| crystal | symmetry | system | lab value | method | remark | electron affinity [eV] |
|---|---|---|---|---|---|---|
| BN | - | Si substituting for B in a sheet, 25% Si | - | HSEsol | doubtful | 3.3 |
| 2H-WS₂ | P6₃/mmc | sheet, 2 layers | WS2 (R3m): electron affinity 3.62 eV (film, 1 layer, inverse photoemission with UPS) | rev-vdW-DF2 | - | 4.1 |
| In₃Al₂P₃As₂ | R3m | (11-20) surface, 6.2 Å film | - | DFT (PBE) | - | 4.7 |
| diamond-cubic Ge | Fd-3m | (001) surface, 10.1 Å film, hydrogen-capped | - | DFT (PBE) | - | 3.9 |
| AlTaO4 | C2/m | (110) surface, 10.9 Å film | - | DFT (PBE) | - | 3.2 |
| K4HfCS6 | Imm2 | (010) surface, 5.7 Å film | - | optB86b-vdW | - | 2.2 |
| ZrSiC₂ | P6₃mc | (10-10) surface, 8.5 Å film | - | DFT-LDA | - | 3.2 |
| Zn₅S₂Se₂Te | R3m | (11-20) surface, 6.0 Å film | - | DFT (PBEsol) | - | 3.6 |
| HfZr₃Se₄Te₄ | - | sheet | - | HSE06 hybrid DFT | - | 4.8 |
| BaSnF4 | P4/nmm | sheet, 2 layers | - | r2SCAN+D3(BJ) | - | 2.1 |
| wurtzite CdTe | P63mc | (10-10) surface, 16.2 Å film | CdTe (zinc blende, F-43m): electron affinity 4.28 eV (300 K) | revPBE | - | 4.0 |
| Mg₂ZnO₃ | P-3m1 | (10-10) surface, 10.4 Å film | - | SCAN | - | 3.7 |
| wurtzite InP | - | (10-10) surface, 14.6 Å film | InP (F-43m): electron affinity 4.37 eV (approximate value) | DFT (PBE) | - | 4.3 |
| gamma-CuI | F-43m | (110) surface, 6.3 Å film | CuI (F-43m): electron affinity 3 eV | HSE06+D3(BJ) | - | 3.7 |
| CdZnCl4 | C2/m | sheet, 2 layers | - | PBE+D3(BJ) | - | 3.9 |
| SrMg₂FeH₈ | P-3m1 | (10-10) surface, 3.9 Å film | - | MS2 | doubtful | 1.6 |
| CaCdF₄ | Pmmn | (100) surface, 3.9 Å film | - | PBE0@PBE | - | 2.6 |
| Sn₂Ge₂Se₃S | - | sheet | - | DFT (PBEsol) | doubtful | 3.9 |
| WSSe | P-3m1 | sheet, 4 layers | - | PBE+D3(BJ) | - | 4.9 |
| In₂NSb | R3m | (11-20) surface, 3.9 Å film | - | DFT (PBE) | - | 3.7 |
| MgZnSe₂ | P3m1 | (11-20) surface, 8.2 Å film | - | r2SCAN+rVV10 | - | 3.4 |
| Pb₃SeTe₂ | P-3m1 | (10-10) surface, 11.6 Å film | - | DFT-LDA | - | 4.4 |
| BaZnOS | Cmcm | (100) surface, 7.8 Å film | - | DFT (PBEsol) | - | 2.6 |
| β-TaNO | P2₁/c | (010) surface, 7.6 Å film | - | HSE06@PBE | - | 2.3 |
| TaVO₅ | P2₁/m | (001) surface, 12.4 Å film | - | MS2 | - | 5.2 |
| wurtzite AlN | P63mc | (10-10) surface, 5.4 Å film | AlN (wurtzite, P63mc): electron affinity 1.9 eV (298 K) | PBE+D3 | - | 2.9 |
| In₃Ga₃S₂Se₄ | Cm | sheet, 2 layers | - | PBEsol+D3(BJ) | doubtful | 4.2 |
| ferroelectric orthorhombic HfO₂ | - | (010) surface, 10.0 Å film | HfO2 (phase not stated): electron affinity 2.5 eV | revPBE | - | 3.4 |
| Pb₆SeTe₅ | P-3m1 | (10-10) surface, 3.9 Å film | - | HSE06@PBE | - | 3.9 |
| GeBiSbTe₄ | C2/m | sheet, 2 layers | - | HSE06 hybrid DFT | - | 4.1 |
| ZnBi2Te4 | R-3m | sheet, 2 layers | - | rev-vdW-DF2 | - | 4.6 |
| Ga₂AlP₃ | P3m1 | (11-20) surface, 3.9 Å film | - | DFT (PBE) | - | 3.8 |